AsIn₃NP [P3m1]
functional: PBE
formation energy from the elements: 0.04 eV/atom

BiLi₄S₈SbSc₂ [P1̄]
functional: LAK
directionally averaged hole effective mass (harmonic mean): 0.509 m0

S₄SnV [P2/m]
functional: PBE+D3(BJ)
average layer spacing d_avg: 5.419 Å

SnCa3Hf4O12 [Im-3]
functional: SevenNet-l3i5 (machine-learned potential)
average volume per atom: 13.3 Å3/atom

natrotantite (Na₂O₁₁Ta₄)
functional: PBEsol
calculated largest spacing between adjacent energy levels near the Fermi level: 3.554 eV
calculated HOMO-LUMO gap: 3.554 eV
experiment: band gap = 4.3 eV (powder)

rocksalt BrNa
functional: PBE
Poisson's ratio (Voigt–Reuss–Hill average): 0.258
longitudinal wave speed c_L in a polycrystal: 3.315 km s⁻¹
aggregate shear-wave velocity V_S: 1.892 km s⁻¹
Debye temperature from elastic constants: 207.4 K
experiment: Poisson's ratio = 0.26, longitudinal speed of sound = 3.33 km/s (298 K), transverse speed of sound = 1.928 km/s (rock salt, 298 K, Hill average of single-crystal elastic constants, ultrasonic pulse), Debye temperature = 225 K (cubic, single crystal)

FeMnNi₂ [I4̄m2]
functional: SevenNet-l3i5 (machine-learned potential)
bulk modulus B_0: 192 GPa

(100) AsIn₂Sb surface [Pmn2₁], 6.8 Å thick layer
functional: HSEsol
calculated VBM–CBM gap: 0.88 eV
experiment: InAs0.50Sb0.50 (alloy, zinc blende, F-43m): band gap = 0.11 eV (film, 5 K, magneto-infrared transmission)